alpha-quartz germania (P3₁21)
functional: rev-vdW-DF2
average volume per atom: 13.6 Å3/atom
experimental value: volume = 13.53 Å³/atom (diffraction)

FeLa₄Sb₂S₁₀ (Pbcm)
functional: B3LYP
average volume per atom: 24.1 Å3/atom
experimental value: volume = 22.43 Å³/atom (293 K, diffraction)